formula & space group & case & method & remark & atomic volume [A^3/atom] & lab value \\
\hline
stannite Cu2ZnSiTe4 & I-42m & +3% biaxial strain in the (110) plane & hybrid DFT (HSE06) & - & 28 & - \\
SiP$_{2}$O$_{6}$F$_{2}$ & P$\bar{3}$ & under biaxial strain of +1.5% in the (0001) plane & rev-vdW-DF2 & - & 12 & - \\
KIn$_{2}$TiCl$_{6}$ & R3 & -3% [1$\bar{1}$00] uniaxial strain & PET-OMat-S (machine-learned potential) & - & 31 & - \\
Nb₂SSeTe₂ & P3m1 & biaxial ε_∥ = +1%, (0001) plane & r²SCAN+rVV10 & - & 25 & - \\
C$_{6}$Al$_{2}$Cl$_{10}$N$_{2}$S$_{4}$ & P$\bar{1}$ & at 4.5 gigapascals & PET-MAD-S 1.6+D3(BJ) (machine-learned potential) & - & 18 & C6Al2Cl10N2S4 (P-1) at ambient pressure: volume 22.63 Å³/atom (293 K, diffraction) \\
Nb$_{2}$Ni$_{7}$ & C2/m & - & DFT (r2SCAN) & - & 12 & - \\
In$_{2}$Te$_{3}$ & P3m1 & - & rVV10 & - & 39 & In2Te3 (F-43m): volume 35.18 Å³/atom (diffraction) \\
TaNbO$_{5}$ & Pm & - & DFT (r2SCAN) & - & 14 & - \\
Nb$_{3}$V & Cmcm & -2% [001] uniaxial strain & SevenNet-0 (machine-learned potential) & - & 17 & - \\
Pt$_{5}$NiAs & P4/mmm & - & MACE-MPA-0 (machine-learned potential) & - & 16 & - \\
Hf$_{4}$SnSe$_{6}$Te$_{4}$ & P3m1 & - & r²SCAN+rVV10 & - & 28 & - \\
Ga$_{3}$AlSb$_{4}$ & Cm & - & DFT-LDA & - & 28 & - \\
Ta$_{4}$AlSn & I422 & - & hybrid DFT (HSE06) & - & 18 & - \\
BiSb$_{3}$P$_{4}$S$_{4}$ & P1 & - & r²SCAN+D3(BJ) & - & 26 & - \\
Ag₂CdGeSSe₃ & Cm & - & PET-OMAD-S+D3(BJ) (machine-learned potential) & - & 24 & - \\
Bi$_{2}$O$_{2}$S & Pnnm & under biaxial strain of +1% in the (100) plane & DFT (PBEsol) & - & 18 & - \\
Ba$_{4}$AsS$_{3}$ & Pm$\bar{3}$m & under biaxial strain of +2.4% in the (111) plane & DFT (PBEsol) & - & 33 & - \\
NaAgGaAlO$_{4}$ & I$\bar{4}$ & ordered I$\bar{4}$ structure with 33% unlike-atom pairs & SevenNet-l3i5 (machine-learned potential) & - & 13 & - \\
GeSi$_{5}$ & P3m1 & +2.4% [11$\bar{2}$0] uniaxial strain & DFT (PBEsol) & - & 21 & - \\
C$_{8}$H$_{6}$Se$_{2}$ & P2$_{1}$/c & at 1 gigapascals & r²SCAN+D3(BJ) & - & 11 & - \\
Fe$_{4}$ZnGaN$_{2}$ & P$\bar{6}$m2 & - & PET-OMat-S (machine-learned potential) & doubtful: it relaxed to a cell whose proportions differ from the given one's by over 8% & 11 & - \\
Pd$_{3}$Co & P6$_{3}$/mmc & - & PET-OMat-S (machine-learned potential) & - & 14 & - \\
TaPd8 & I4/mmm & - & DFT (PBEsol) & - & 15 & - \\
In$_{4}$AlN$_{4}$Sb & R3m & under biaxial strain of +2% in the (0001) plane & DFT (r2SCAN) & - & 18 & - \\